First-principles data

- spinel ZnCr<sub>2</sub>S<sub>4</sub> in Fd-3m, #227: DFT-r2SCAN heat of formation -1.08 eV/atom
- Ba2GdInTe5 in Cmc21: B3LYP heat of formation -1.57 eV/atom
- MnPSe<sub>3</sub> in R-3, #148: r²SCAN+D3 (remark: D3 may have made this false) heat of formation -0.53 eV/atom
- MnWO4 in P2/c: r²SCAN+rVV10, corrected for spin-orbit coupling heat of formation -2.33 eV/atom [observed: formation enthalpy = -1305.8 kJ/mol (monoclinic, 298 K)]
- LaNiO2 in P4/mmm: vdW-DF2 heat of formation -2.47 eV/atom
- B2 CoAl: DFT (LDA) heat of formation -0.68 eV/atom [observed: formation enthalpy = -0.56 eV/atom (thermochemical measurement)]
- A15 V3Sn in Pm-3n: DFT-r2SCAN heat of formation -0.15 eV/atom [observed: formation enthalpy = -66.9 kJ/mol, or -0.173 eV/atom (cubic, 298 K)]
- A15 Nb<sub>3</sub>Au: r²SCAN+D3 heat of formation -0.13 eV/atom
- SrBi<sub>2</sub>O<sub>6</sub> in P-31m, #162: DFT-PBEsol heat of formation -1.42 eV/atom
- KZn4(BO3)3 in P2/c, #13: DFT (LDA) heat of formation -2.19 eV/atom
- arcanite (K<sub>2</sub>SO<sub>4</sub>): r²SCAN+D4 heat of formation -2.08 eV/atom [observed: formation enthalpy = -1434 kJ/mol (298 K)]
- orthorhombic TiPd martensite: DFT-PBEsol heat of formation -0.57 eV/atom
- AgIO<sub>3</sub> in Pca2<sub>1</sub>, #29: optB88-vdW heat of formation -0.40 eV/atom [observed: formation enthalpy = -42.02 kcal/mol (298 K)]
- olivine Cd<sub>2</sub>GeO<sub>4</sub>: DFT-r2SCAN heat of formation -1.56 eV/atom
- Cs2ZnGe3Te8 in P212121: rVV10 heat of formation -0.40 eV/atom
- B2 ScIr: PET-MAD (a learned potential that was trained on r²SCAN), at its own relaxed structure and not DFT's heat of formation -1.13 eV/atom [observed: formation enthalpy = -0.9297 eV/atom (powder, direct synthesis calorimetry)]
- MnPd in Pm-3m: SCAN heat of formation -0.53 eV/atom
- NiWO<sub>4</sub> in P2/c, #13: PBE0 heat of formation -1.97 eV/atom [observed: formation enthalpy = -1127 kJ/mol]
- CaAlSiN<sub>3</sub> in Cc, #9: DFT-PBEsol heat of formation -1.42 eV/atom
- Tl2Cd2(SO4)3 in P213: r²SCAN+D3 (remark: D3 may have made this false) heat of formation -1.51 eV/atom
- 1T-SnS<sub>2</sub>: r²SCAN+rVV10, corrected for spin-orbit coupling heat of formation -0.52 eV/atom [observed: formation enthalpy = -148 kJ/mol (CdI2 type)]
- Ag<sub>3</sub>CuS<sub>2</sub> in I4<sub>1</sub>/amd, #141: r²SCAN-L heat of formation -0.13 eV/atom
- SrIn<sub>2</sub>As<sub>2</sub> in P6<sub>3</sub>/mmc, #194: DFT-PBEsol heat of formation -0.61 eV/atom
- CsCl-type YAg: HSE06+D3 heat of formation -0.33 eV/atom [observed: formation enthalpy = -0.278 eV/atom]